Simulation summary

Formula & Space group & System & measured & Method & Remark & Top optical phonon [cm⁻¹] \\
\hline
InAl3PAs3 & #25 & [010] axis strained uniaxially by -3% & - & PBEsol & without LO-TO splitting & 421 \\
CsCu2BiCl6 & #148 & at a pressure of 0.5 GPa & - & PBEsol & without LO-TO splitting & 281 \\
GeSi8C & #160 & +1.5% biaxial (10-10) strain at constant perpendicular cell length & - & PBEsol & without LO-TO splitting & 705 \\
Sc6PtAuIn4 & #139 & - & - & PET-MAD-S 1.6 (machine-learned potential) & without LO-TO splitting & 232 \\
lithium hafnium chloride & #148 & [11-20] axis strained uniaxially by -3% & - & PET-OMat-S+D3(BJ) (machine-learned potential) & without LO-TO splitting & 341 \\
Ag2Al2SeS3 & #5 & - & - & HISS & without LO-TO splitting & 449 \\
HfZrPtSe6 & #156 & -1% (0001) biaxial strain & - & rVV10 & without LO-TO splitting & 252 \\
RhZr & #221 & - & - & PBEsol & without LO-TO splitting & 163 \\
V2CuS4 & Imm2 & at 10 GPa & - & PBEsol & without LO-TO splitting & 497 \\
B3 zinc oxide & - & [001] axis strained uniaxially by +2.4% & unstrained ZnO (P63mc): highest zone-centre phonon 551.7 cm⁻¹ (single crystal, 10 K, inelastic neutron scattering) & HSE06 & without LO-TO splitting & 395 \\
Pb2MgSnTe4 & #160 & -2% (11-20) biaxial strain & - & HSE06 & without LO-TO splitting & 216 \\
MgBeZn2Te4 & R3m & -1.6% biaxial strain in the (10-10) plane & - & PBEsol & without LO-TO splitting & 479 \\
GdFClI & R3m & - & - & r2SCAN+D3(BJ) & without LO-TO splitting & 337 \\
3R-MoSe2 & R3m & -3% uniaxial strain along [11-20] & MoSe2 (2H, P63/mmc): highest zone-centre phonon 353 cm⁻¹ (few layers, film, 2 layers, 300 K, confocal Raman) & r2SCAN+D3(BJ) & without LO-TO splitting & 357 \\
RbNaZn2P2 & #99 & - & - & HSE06 & without LO-TO splitting & 299 \\
Pb3As4 & #215 & - & - & PET-OMAD-S (machine-learned potential) & without LO-TO splitting & 131 \\
cinnabar-type mercuric oxide & - & +2.4% strain along [0001], no Poisson relaxation & - & rVV10 & without LO-TO splitting & 535 \\
CoCu2Sn2 & P3m1 & at 16 GPa & - & r2SCAN & without LO-TO splitting & 276 \\
In5Al2As4P3 & #160 & sheared by +4.5% between the [1-100] and [0001] axes & - & PBEsol & without LO-TO splitting & 426 \\
antiperovskite Sr3SnO & Pm-3m & +1.6% uniaxial strain along [001], other dimensions held & - & PBEsol & without LO-TO splitting & 247 \\
ordered Mg0.8Zn0.2Se & #160 & [1-100] axis strained uniaxially by -1.5% & - & PBEsol & without LO-TO splitting & 331 \\
SbN2F5 & #71 & - & - & r2SCAN+D3(BJ) & without LO-TO splitting & 2421 \\
NaLiSe & F-43m & - & - & PET-OMat-S (machine-learned potential) & without LO-TO splitting & 232 \\
CdCN2 & R-3m & +4.5% shear strain between [0001] and [11-20] & - & PBEsol & without LO-TO splitting & 2050 \\